Computed values

Sn2InAg5 [No. 25] by r²SCAN -> volume 20.0 Å³/atom
stannite-type CdCu2SiTe4, +1.6% uniaxial strain parallel to [110] by PET-OMAD-S (machine-learned potential) -> volume 27.6 Å³/atom
SrTiO3 [Amm2] by HSEsol -> computed band gap 3.42 eV; vs observed: SrTiO3 (Pm-3m): band gap = 3.2 eV (bulk)
CuCo4Ru [No. 12], -1.2% uniaxial strain parallel to [100] by GGA-PBE -> longest distance from Ru to its first shell of neighbours 2.556 Å, mean transverse strain 0.269 %
In4Se3S [No. 221], +3% uniaxial strain parallel to [111] by LDA (remark: doubtful) -> energy relative to the unstrained cell 2.069 meV/atom
InAl3As4 [No. 215], -1% uniaxial strain parallel to [110] by GGA-PBE (remark: doubtful) -> static permittivity 13.0
calcium zirconate (CaZrO3) [No. 99] by GGA-PBEsol -> volume 14.0 Å³/atom; vs observed: CaZrO3 (Pm-3m): volume = 12.99 Å³/atom (diffraction)
half-Heusler ZrCoSb [F-43m] by GGA-PBE -> hole mass (harmonic mean over directions) 1.255 m_e
Ti2Sc2O7 [No. 227] by r²SCAN -> mean electron mass 1.21 m_e
hexagonal diamond silicon [No. 194] by GGA-PBE -> elastic constant C33 207.6 GPa, elastic constant C44 51.38 GPa
HfPtS4 [P2/m], -3.6% biaxial strain in the (100) plane by PBE+D3(BJ) -> energy relative to the unstrained cell 25.80 meV/atom, mean in-plane stress, positive in tension -5.943 GPa
lithium metagermanate (Li2GeO3) [No. 36], (010)-plane biaxial strain: +0.5% by r²SCAN (remark: without LO-TO splitting) -> top optical phonon 807 cm-1
MoW3Te8 [No. 187] by LDA -> volume 23.8 Å³/atom
SbB3N4 [No. 187] by r²SCAN -> density of states within about 0.2 eV of the Fermi level 0.285 states/eV per atom
GaAsP2Se6 [No. 146] by rVV10 -> bulk modulus 24 GPa
body-centered cubic silver by GGA-PBEsol -> mean Fermi velocity 13.62 10⁵ m/s, elastic constant C11 109.5 GPa, elastic constant C12 118.9 GPa, elastic constant C44 71.90 GPa
B2 ruthenium aluminide by GGA-PBEsol -> energy of formation -0.63 eV/atom; vs observed: formation enthalpy = -124 kJ/mol (give or take 0.017, by direct synthesis calorimetry)
Zr3Ge3N8 [No. 44] by MACE-MPA-0+D3(BJ) (machine-learned potential) -> bulk modulus 166 GPa
V2Se3Te, freestanding sheet, in-plane ε_xx = ε_yy = +2.4% by r²SCAN (remark: doubtful) -> ionization energy 5.47 eV
silver(II) fluoride (AgF2), freestanding sheet by r²SCAN -> work function 7.16 eV
CoRh3O6 [No. 38] by PBE+U -> volume 11.2 Å³/atom
ScAgOS [I-4m2] by SevenNet-l3i5 (machine-learned potential) -> energy of formation -1.41 eV/atom
Sb2SSeTe [R3m], +0.75% biaxial strain in the (0001) plane by LDA -> hole mass (harmonic mean over directions) 0.187 m_e
WSeTe, sheet, -2.4% biaxial strain in its plane by HSE06@PBE -> computed band gap 1.77 eV